Formula & Space group & Case & Theory & Remark & Result & expt. \\
\hline
AuNNi$_{2}$Zn & P4/mmm & - & HSE & without LO-TO splitting & highest zone-center phonon 602 cm⁻¹ & - \\
CNbZr & P$\bar{6}$2m & - & HSE12+SOC & - & density of states within about 0.2 eV of the Fermi level 0.511 states/eV per atom & - \\
CuGaTa$_{4}$ & I422 & - & HSE & - & bulk modulus 209 GPa & - \\
Sc$_{2}$Se & P6$_{3}$mc & - & r2SCAN+D3(BJ)-ATM & - & formation energy -1.2 eV per atom & - \\
AsN$_{2}$SbTi$_{4}$ & P$\bar{6}$m2 & - & mBEEF & - & volume 13 Å³ per atom & - \\
Ag$_{3}$CuIn$_{2}$ & Pm & shear strain of +2.25% between the [001] and [010] directions & r2SCAN+SOC & - & calculated band gap 0.0 eV & - \\
CdMg$_{2}$ & C2/c & - & HISS & - & density of states within about 0.2 eV of the Fermi level 0.260 states/eV per atom & - \\
GaInN$_{2}$ & R3m & under an applied pressure of 8 GPa & PBE0-1/3 & - & calculated smallest direct gap 2.764 eV & In0.5Ga0.5N (alloy, wurtzite, P63mc): band gap 1.75 eV (film, 295 K, optical absorption) \\
BaGeIn$_{4}$Si$_{2}$ & P4/mmm & - & PET-OMat-S (machine-learned potential) & doubtful: it relaxed to a cell whose proportions differ from the given one's by over 8% & lowest optical phonon at the zone centre (negative if imaginary) 38.50 cm⁻¹ & - \\
AgCuV2O4 & P-6m2 & - & SCAN+rVV10 & doubtful: it includes the strain energy of another functional's geometry & formation energy -1.8 eV per atom & - \\
K2NiF4-type O$_{4}$Sr$_{2}$V & - & +2% isotropic strain within the (001) plane & PET-OMat-S (machine-learned potential) & without LO-TO splitting & highest zone-center phonon 599 cm⁻¹ & unstrained O4Sr2V (I4/mmm): highest zone-centre phonon 605 cm⁻¹ (polycrystal, 280 K, Lorentz fit to infrared reflectivity) \\
anhydrous copper nitroprusside (C$_{5}$CuFeN$_{6}$O) & - & -2.4% isotropic strain within the (001) plane & PBEsol+U+SOC & - & largest spin moment on one atom 0.694 μB; largest orbital moment on one atom, in size 0.110 μB & - \\
GaHfInZr & P4mm & - & SevenNet-l3i5 (machine-learned potential) & doubtful: it relaxed to a cell whose proportions differ from the given one's by over 8% & formation energy -0.4 eV per atom & - \\
Cs$_{5}$CuO$_{2}$Te & P4/mmm & - & MACE-MPA-0 (machine-learned potential) & without LO-TO splitting & highest zone-center phonon 601 cm⁻¹ & - \\
Ta2AlC & R3m & - & DFT-LDA & doubtful: it includes the strain energy of another functional's geometry & formation energy -0.6 eV per atom & - \\
NbS$_{4}$W & C2/m & - & BEEF-vdW & - & formation energy -0.8 eV per atom & - \\
BaCaF$_{8}$Sn & Cm & - & HSE & doubtful: it includes the strain energy of another functional's geometry & energy of mixing from Ca2SnF8 and Ba2SnF8 in the C2/m structure 19.75 meV/atom & - \\
Ag2GeSe2Te & Cmc21 & - & DFT-LDA & doubtful: it includes the strain energy of another functional's geometry & formation energy -0.1 eV per atom & - \\
CPbSi & Imm2 & - & PET-OMat-S (machine-learned potential) & without LO-TO splitting & highest zone-center phonon 596 cm⁻¹ & - \\
TiHfGaAl & Pmmm & - & HISS & - & density of states within about 0.2 eV of the Fermi level 0.427 states/eV per atom; mean Fermi velocity 5.920 10⁵ m/s; shear modulus (Hill average) 85.13 GPa; Young's modulus (Hill average) 207.6 GPa; Poisson's ratio (Hill average) 0.219; longitudinal speed of sound in a polycrystal 5.498 km/s & - \\
Sc$_{2}$SeSn & R$\bar{3}$m & - & GGA-PBEsol & - & elastic Debye temperature 222.4 K & - \\
BeCdS$_{4}$Zn$_{2}$ & P3m1 & - & LC-ωPBE & - & bulk modulus 84 GPa & - \\
L21 AlTiZr$_{2}$ & - & - & PBEsol+SOC & - & calculated band gap 0.0 eV & - \\
Ge$_{3}$SeSnTe$_{3}$ & Pm & - & r2SCAN+rVV10 & - & lattice constant a 4.734 Å; lattice constant b 4.111 Å; lattice constant c 11.63 Å; density 5.860 g/cm³; mean distance to the nearest neighbour 2.700 Å; β of the conventional cell 90.23 ° & - \\
IrO$_{6}$RhSr & P312 & - & GGA-PBEsol & - & formation energy -1.3 eV per atom & - \\
BaSn$_{2}$Te$_{3}$ & P$\bar{3}$m1 & - & PET-OMAD-S (machine-learned potential) & - & lowest optical phonon at the zone centre (negative if imaginary) 39.57 cm⁻¹ & - \\
thortveitite-type Ge$_{2}$O$_{7}$Sc$_{2}$ & - & +1.5% isotropic strain within the (100) plane & DSH+SOC & - & calculated band gap 7.8 eV & - \\
GeO$_{2}$Sr & Pmmn & - & DD-r2SCANH & - & calculated band gap 4.0 eV & - \\
AgInTe$_{2}$ & I$\bar{4}$2d & under an applied pressure of 1.5 GPa & PET-MAD-S 1.6 (machine-learned potential) & - & volume 33 Å³ per atom & AgInTe2 (I-42d) at ambient pressure: volume 33.02 Å³/atom (diffraction) \\
GaAl5N5As & Cm & - & rVV10 & - & volume 13 Å³ per atom & - \\
Ge$_{2}$Si$_{3}$ & R$\bar{3}$m & - & BEEF-vdW & - & formation energy 0.0 eV per atom & - \\
AlAs$_{2}$Ga$_{5}$N$_{4}$ & P3m1 & - & HISS & - & volume 14 Å³ per atom & - \\